## vulcanite CuTe [Pmmn]
PBE results
volume: 25.5 Å³ per atom
lab value: volume = 22.45 Å³/atom (diffraction)

## inverse spinel MgFe₂O₄ [Imma]
HSE06 results
a-axis lattice constant: 5.913 Å
b-axis length: 5.917 Å
unit-cell edge length c: 8.349 Å

## hemimorphite (Zn₄Si₂O₇(OH)₂·H₂O)
BEEF-vdW results
K0: 77 GPa
lab value: bulk modulus = 74.2 GPa (hemimorphite, single crystal, 298 K, adiabatic, Hashin-Shtrikman average from single-crystal moduli, Brillouin spectroscopy)

## Tl₃AsSe₃ [R3m]
r2SCAN-L results
volume: 30.5 Å³ per atom
lab value: volume = 28.50 Å³/atom (diffraction)

## BaFe2Se3 [Pnma]
LDA results
heat of formation: -0.84 eV/atom

## Bi₄O₃(BO₃)₂ [P2₁/c]
r2SCANh results
heat of formation: -1.74 eV/atom

## BaV6O11 [P63/mmc]
HSE06 results
a-axis lattice constant: 5.825 Å
unit-cell edge length c: 13.300 Å

## NaCl-type TbN
r2SCAN results
effective isotropic shear modulus μ: 128 GPa
polycrystalline Young's modulus E: 307 GPa
ν_iso: 0.201
C11: 344 GPa
C12: 84.8 GPa
C13: 84.8 GPa

## CaZn₂N₂ [P3̄m1]
RPBE results
heat of formation: -0.23 eV/atom

## cubic BaTiO3 [Pm-3m]
PBEsol results
C33: 319 GPa
C44: 126 GPa
C66: 126 GPa
lab value: C44 = 108 GPa (cubic, single crystal, paraelectric phase)

## NbFeSb half-Heusler
r2SCAN results
a-axis lattice constant: 5.925 Å
lab value: a = 5.95 Å (half-Heusler)

## Ba₅(BO₃)₃F [Pnma]
r2SCAN+rVV10 results
crystal cohesive energy: 6.33 eV/atom

## MoSi2-type Hf₂Cu
AM05 results
a-axis lattice constant: 3.137 Å
unit-cell edge length c: 11.004 Å
lab value: a = 3.17, c = 11.133 Å (MoSi2 type)

## Rb₂AgVS₄ [Fddd], geometry: r2SCAN-rVV10
G0W0 from r2SCAN, plus r2SCAN's shift by spin-orbit coupling results
calculated minimum direct band gap: 2.89 eV

## epsilon-FeSi [P213]
LDA results
calculated minimum direct band gap: 0.15 eV
lab value: smallest direct gap = 0.08 eV (single crystal, 4.2 K, infrared reflectivity and THz spectroscopy)

## Li₂GeO₃ [Cmc2₁]
PBE0 results
heat of formation: -2.04 eV/atom

## Pb4V2O4(Se2O5)(SeO3)4 [Fdd2]
PBE results
heat of formation: -1.26 eV/atom

## ZrAu₂ [I4/mmm]
revPBE+D3 results
a-axis lattice constant: 3.524 Å
unit-cell edge length c: 8.743 Å
lab value: a = 3.544, c = 8.732 Å (MoSi2 type)

## K3Nb2AsSe11 [Cc]
optB86b-vdW results
heat of formation: -0.74 eV/atom

## Pb₅S₂I₆ [C2/m]
optB86b-vdW results
a-axis lattice constant: 14.393 Å
b-axis length: 4.446 Å
unit-cell edge length c: 14.664 Å
β: 97.96 degrees
lab value: a = 14.338, b = 4.437, c = 14.552 Å (single crystal, single-crystal X-ray diffraction, on the paper's own axes)

## FeOCl [Pmmn]
PBE0 results
a-axis lattice constant: 3.311 Å
b-axis length: 3.774 Å
unit-cell edge length c: 8.852 Å
lab value: a = 3.79 Å (on the paper's own axes)

## α-CaB₄O₇
r2SCAN+rVV10 results
heat of formation: -2.84 eV/atom
lab value: formation enthalpy = -798.8 kcal/mol (single crystal, 298 K)

## Ni3(BO3)2 [Pnnm]
BLYP results
Ni spin moment: 1.55 Bohr magnetons

## lawrencite (FeCl2) [R-3m]
BLYP results
remark: it relaxed far from the starting structure
Fe spin moment: 3.50 Bohr magnetons
lab value: ordered moment = 4.4 μB (hexagonal, for Fe, neutron diffraction)

## Mg₂Cu [Fddd]
LAK results
heat of formation: -0.08 eV/atom
lab value: formation enthalpy = -29.5 kJ/mol (orthorhombic, 298 K)

## fluorite ThO₂
HSEsol results
a-axis lattice constant: 5.545 Å
lab value: a = 5.58 Å (C1 (fluorite or antifluorite type))

## alpha-BeCl₂ [Ibam]
RPBE results
remark: it relaxed far from the starting structure
heat of formation: -1.44 eV/atom
lab value: formation enthalpy = -490.8 kJ/mol (orthorhombic, 298 K)

## full-Heusler Pd₂MnSn
HSEsol results
Mn spin moment: 4.37 Bohr magnetons
lab value: ordered moment = 4.2 μB (for Mn)

## skutterudite CoP₃
optB88-vdW results
K0: 144 GPa
lab value: bulk modulus = 152 GPa (skutterudite)

## zinc-blende InP [F-43m]
HSEsol results
effective isotropic shear modulus μ: 36.6 GPa
polycrystalline Young's modulus E: 94.3 GPa
ν_iso: 0.288
C11: 106 GPa
C12: 58.2 GPa
C13: 58.2 GPa
lab value: shear modulus = 33 GPa, Young's modulus = 89 GPa, Poisson's ratio = 0.369 (zincblende, 300 K, stress and strain within {111} plane; derived from measured elastic constants, ultrasonic wave velocity), C11 = 102.2 GPa (zinc-blende, single crystal, 298 K, average of three measurements, ultrasound velocity), C12 = 56.1 GPa (298 K)

## C15 LaRu₂
r2SCAN results
a-axis lattice constant: 7.689 Å
lab value: a = 7.702 Å (experimental value quoted from Compton and Matthias)

## Sr(N₃)₂ [Fddd]
r2SCAN+rVV10 results
a-axis lattice constant: 6.080 Å
b-axis length: 11.550 Å
unit-cell edge length c: 11.612 Å
lab value: a = 6.12, b = 11.546, c = 11.826 Å (single crystal, single-crystal X-ray diffraction, on the paper's own axes)